Computed values

Calculations on the neutral Zr vacancy (V<sub>Zr</sub>) in rhombohedral Be<sub>17</sub>Zr<sub>2</sub> (space group R-3m, no. 166) (38-atom simulation cell, Be-rich chemical potentials) with HSE06 (remark: doubtful: it includes the strain energy of another functional's geometry) yield an energy of formation of 2.8 eV. With HSE06, we obtain for Ca4PbO5 (space group I4) a theoretical band gap E<sub>g</sub> of 3.5 eV. Calculations on monoclinic Pd<sub>4</sub>BiP (space group Cm, no. 8) with SCAN+rVV10 yield a density of states within about 0.4 eV of the Fermi energy of 0.368 states/eV per atom. Calculations on a neutral Rh-on-Ir antisite (Rh<sub>Ir</sub>) in tetragonal Ti<sub>4</sub>IrRh (space group P4/mmm, no. 123) (simulation box of 24 atoms) with HSE06 yield a density of states within about 0.4 eV of the Fermi energy of 0.356 states/eV per atom. With optB88-vdW, we obtain for monoclinic Y<sub>2</sub>RhSn(100) (space group P2<sub>1</sub>/m, no. 11) (11.6 Å thin film) a work function Φ of 3.9 eV. With PBEsol, we obtain for orthorhombic KTlSe<sub>3</sub> (space group Cmc2<sub>1</sub>, no. 36) (remark: doubtful: the gap is so narrow that the bands may be inverted) a conduction-band effective mass of 0.19 m₀. With vdW-DF3-opt1, we obtain for the (11-20) surface of rhombohedral cesium dibromoiodide (CsIBr<sub>2</sub>) (space group R-3m, no. 166) (16.1 Å thin film) an electron affinity (EA) of 4.3 eV. Calculations on Cu incorporated on the In sublattice (Cu<sub>In</sub>) (site 2 of 2) in ε-indium monoselenide (1 out of 16) with r2SCAN+rVV10 yield a theoretical largest energy gap near the Fermi level of 0.392 eV and a theoretical occupied-unoccupied gap of 0.181 eV. Measurements on undoped InSe (P-6m2) find a band gap of 1.31 eV (4 K, near-band-edge photoluminescence peak). With r2SCAN+SOC, we obtain for tetragonal HfCuGe<sub>2</sub>(100) (space group P4/nmm, no. 129) (9.4 Å thin film) a density of states within about 0.2 eV of the Fermi energy of 0.470 states/eV per atom. Calculations on In incorporated on the Sn sublattice (In<sub>Sn</sub>) (site 2 of 2) in monoclinic SnTaO<sub>3</sub> (space group C2, no. 5) (1 out of 6) with HSE06 (remark: doubtful) yield a theoretical largest energy gap near the Fermi level of 0.200 eV, a net spin magnetic moment per cell of 0.001 μB and a largest atomic spin magnetic moment of 0.000 μB. With PBEsol, we obtain for a neutral Rh-on-Co antisite (Rh<sub>Co</sub>) in hexagonal RhCo<sub>3</sub> (space group P6<sub>3</sub>/mmc, no. 194) (simulation box of 24 atoms) a density of states within about 0.4 eV of the Fermi energy of 1.232 states/eV per atom, a DOS spin polarization near E<sub>F</sub> of -6.18 %, a net spin magnetic moment per cell of 31.38 μB and a largest atomic spin magnetic moment of 1.694 μB. With PBEsol, we obtain for Ir incorporated on the Co sublattice (Ir<sub>Co</sub>) in L21 MnCo<sub>2</sub>Al (1 out of 16) a density of states within about 0.4 eV of the Fermi energy of 0.674 states/eV per atom, a DOS spin polarization near E<sub>F</sub> of 68.39 %, a net spin magnetic moment per cell of 32.08 μB and a largest atomic spin magnetic moment of 2.634 μB.